First-principles data

formula; space group; system; functional; remark; result; lab value
barium lead oxide (BaPbO2); P4/mmm, #123; -; OFR2; -; formation energy per atom -1.86 eV per atom; -
Cu-Co-Al compound Cu2Co2Al7; C2/m, #12; -; MACE-MPA-0 (machine-learned potential); without LO-TO splitting; ω_max(Γ) 407 cm^-1; -
Cs2WCl4I2; I4/mmm; -; r2SCAN; -; theoretical Eg 0.00 eV; -
barium thallium niobium oxide (Ba2TlNbO6); Fm-3m, #225; -; revTPSS; doubtful: it includes the strain energy of another functional's geometry; energy relative to the I4/m phase 4.23 meV per atom; -
titanium molybdenum silicide (Ti3MoSi2); Fmm2, #42; -; PET-MAD-S 1.6 (machine-learned potential); without LO-TO splitting; ω_max(Γ) 422 cm^-1; -
Mn-Fe-Pt compound MnFe6Pt; Pmm2, #25; -; PET-OMat-S (machine-learned potential); -; lowest optical phonon frequency at Γ (imaginary shown as negative) 72.86 cm^-1; -
Mg5Zn; Pmma; -; r2SCAN; -; density of states within about 0.4 eV of the Fermi energy 0.342 states/eV per atom; -
Ta2Pt2SiGe; Pm, #6; -; r2SCAN; -; "length of lattice vector a 4.208 Å; b lattice parameter 3.513 Å; c 6.541 Å; density 14.94 g/cc; average nearest-neighbor distance 2.524 Å; angle between the a and c axes of the conventional cell 101.3 deg"; -
PtTa2S4Se2; C2/m, #12; at a pressure of 6 GPa; rev-vdW-DF2; -; density of states within about 0.2 eV of the Fermi energy 0.162 states/eV per atom; -
Ta4Mo3; C2/m; -1% biaxial strain in the (001) plane; r2SCAN; -; "density of states within about 0.2 eV of the Fermi energy 0.684 states/eV per atom; strain energy Es 4.069 meV per atom; mean biaxial stress (tension positive) -3.693 GPa"; -
Ir2AgPt3Ni2Al8; Amm2, #38; -; PBEsol; -; formation energy per atom -0.74 eV per atom; -
Cr-Pt compound Cr8Pt; I4/mmm, #139; -; LDA; -; density of states within about 0.2 eV of the Fermi energy 1.107 states/eV per atom; -
InAlTeS2; Cm; -; rVV10; -; direction-averaged hole mass mh (harmonic mean) 0.523 mₑ; -
potassium manganese iodide (K2MnI6); Fm-3m, #225; -; MS1; -; highest spin moment of any atom 3.340 μB; -
C5H5BrClN; Pca21, #29; at a pressure of 0.5 GPa; HSE06+D3(BJ); -; cell volume per atom 12.0 Å³ per atom; C5H5BrClN (Pca21) at ambient pressure: volume = 12.89 Å³/atom (297 K, diffraction)
C4H4I2ZnN2; Imma, #74; at a pressure of 3 GPa; sX-LDA; -; theoretical Eg (direct) 2.212 eV; -